SCAN predicts that PdNi (#187) (+1.5% (10-10) biaxial strain) (remark: doubtful: the cells may be in different spin or electronic states, so their differences needn't come from the stated change) has an average DOS within approximately ±0.2 eV of the Fermi level of 0.958 states/eV per atom, a mean Fermi velocity ⟨vF⟩ of 3.508 10⁵ m/s, an electron spin polarization in an energy window around EF of -71.24 % and a largest on-site spin moment of 1.023 Bohr magnetons.
PBE+D3(BJ) gives PtSTe (#156) an average DOS within approximately ±0.2 eV of the Fermi level of 0.264 states/eV per atom and a mean Fermi velocity ⟨vF⟩ of 4.874 10⁵ m/s.
PBEsol predicts that Ga2AlN3 (#156) (at p = 12 GPa) has an average electron effective mass of 0.25 m₀.
PBE predicts that SrHg (#221) (same cell size and shape as CaHg) has an average DOS within approximately ±0.2 eV of the Fermi level of 0.559 states/eV per atom, a mean Fermi velocity ⟨vF⟩ of 6.834 10⁵ m/s, a Hill shear modulus of 23.66 GPa, a Hill-averaged Young's modulus of 62.45 GPa, a C11 of 76.76 GPa and a C12 of 48.31 GPa.
PBEsol gives Li2PbPAs (#99) an average DOS within approximately ±0.2 eV of the Fermi level of 0.408 states/eV per atom.
PBE predicts that HgZn7S6Te2 (#156) (remark: doubtful: the gap is so narrow that the bands may be crossed or inverted) has a calculated E_gap of 0.07 eV.
PBE+U gives CsVOF3 (#55) an a-axis length of 9.170 Å, a b of 12.25 Å and a c of 3.992 Å. In the lab, it shows a = 9.004, b = 11.703, c = 3.909 Å (150 K, diffraction, on the paper's own axes).
PBEsol predicts that CsLiI2 (P-3m1) has a C33 of 39.63 GPa, a C44 of 10.56 GPa, a νH of 0.313, a longitudinal sound speed in the polycrystalline material of 2.373 km/s, a polycrystalline shear wave velocity of 1.238 km/s and an elastic Debye temperature θD of 121.4 K.